At the r2SCAN+rVV10 level, potassium beryllium arsenide (K2Be3As3) (P-62m, hexagonal) shows a computed bandgap energy of 0.00 eV.

At the HSE level, potassium magnesium tin selenide (K2MgSnSe4) (I-42m, tetragonal) shows a computed bandgap energy of 2.93 eV.

At the r²SCAN level, Li3BaZn (R-3m) shows a computed bandgap energy of 0.00 eV.

According to HSE06 with spin-orbit coupling, lead lanthanum sulfide (PbLa2S4) (Cc, monoclinic) has a computed bandgap energy of 2.24 eV.

According to HSE, BiIIn2Se3 (R3m, rhombohedral) has a computed bandgap energy of 1.39 eV.

At the r2SCAN+rVV10 level, lanthanum thorium telluride (LaThTe) (I4/mmm, tetragonal) shows a computed bandgap energy of 0.00 eV.

At the HSE level, NaCl-type CuI shows a computed bandgap energy of 0.93 eV. Experiment gives CuI (sphalerite, F-43m) a band gap of 2.95 eV (298 K, direct).

According to HSE, zinc gallium selenide (ZnGa2Se4) (P-42m, tetragonal) has a computed bandgap energy of 2.24 eV. Measurements on ZnGa2Se4 (phase not stated) find a band gap of 2.2 eV (298 K, approximate).

According to r²SCAN, TiAl3-type InPd3 (I4/mmm, tetragonal) has a computed bandgap energy of 0.00 eV.

At the HSE level, BP2Rb3 (C2/c, monoclinic) shows a computed bandgap energy of 2.44 eV.

According to HSE, K16O12Si7 (P-43n, cubic) has a computed bandgap energy of 3.55 eV.

At the HSE level, SnClF (Pnma) shows a computed bandgap energy of 4.26 eV.

According to HSE06 with spin-orbit coupling, α-SSn has a computed bandgap energy of 1.10 eV. Experimentally, it has a band gap of 1.1 eV (herzenbergite, indirect).

At the GW (G0W0 from r2SCAN) level, thallium gold chloride (TlAuCl4) (C2/c, monoclinic) (start: r²SCAN) shows a computed bandgap energy of 3.02 eV.

According to r²SCAN, rhodium beryllium germanide (RhBe4Ge) (F-43m, cubic) has a computed bandgap energy of 0.00 eV.

At the r²SCAN level, VGeSb (P4/nmm) shows a computed bandgap energy of 0.00 eV.

According to HSE, cadmium indium iodide (CdIn2I4) (I-42m, tetragonal) has a computed bandgap energy of 1.14 eV.

According to HSE, rubidium yttrium copper sulfide (RbY2CuS4) (Cmcm, orthorhombic) has a computed bandgap energy of 2.05 eV.

At the G0W0 with spin-orbit coupling level, α-F2Pb shows a computed bandgap energy of 6.32 eV. When F2Pb (Fm-3m) is measured, the band gap is 5.84 eV (298 K, reflectance).

According to DD-r2SCANH with spin-orbit coupling, lithium thorium nitride (Li2ThN2) (P-3, trigonal) has a computed bandgap energy of 3.53 eV.

At the r²SCAN level, potassium niobium selenide (K3NbSe4) (I-43m, cubic) shows a computed bandgap energy of 2.00 eV.

According to HSE, cesium silver gallium fluoride (Cs2AgGaF6) (Fm-3m, cubic) has a computed bandgap energy of 4.86 eV.

At the HSE level, potassium indium bromide (KInBr2) (R-3m, rhombohedral) shows a computed bandgap energy of 3.46 eV.

According to r²SCAN, ClNaO3 (R3, rhombohedral) has a computed bandgap energy of 5.93 eV.

At the HSE level, LiGaS2 (I-42d) shows a computed bandgap energy of 4.22 eV. In experiments on LiGaS2 (orthorhombic Pna21), the band gap is 4.15 eV (single crystal, optical absorption).

According to HSE, thallium bismuth oxide (Tl5BiO4) (C2/m, monoclinic) has a computed bandgap energy of 0.24 eV.

At the HSE level, barium selenide (BaSe3) (P-421m, tetragonal) shows a computed bandgap energy of 1.91 eV. Measurements on BaSe3 (P-421m) find a band gap of 1.6 eV (powder, optical absorption edge).

At the DD-r2SCANH with spin-orbit coupling level, Al4SbSe12Y3 (Pm, monoclinic) shows a computed bandgap energy of 2.05 eV.

At the r2SCAN+rVV10 level, strontium niobium tungsten selenide (SrNb2WSe6) (P-6, hexagonal) shows a computed bandgap energy of 1.15 eV.

At the HSE level, potassium thallium indium fluoride (KTl2InF6) (Fm-3m, cubic) shows a computed bandgap energy of 5.96 eV.

According to r2SCAN+rVV10, BF4In (P-43m, cubic) has a computed bandgap energy of 4.65 eV.

According to r2SCAN+U, barium nickel palladium oxide (Ba2NiPdO6) (P-3m1, trigonal) has a computed bandgap energy of 1.64 eV.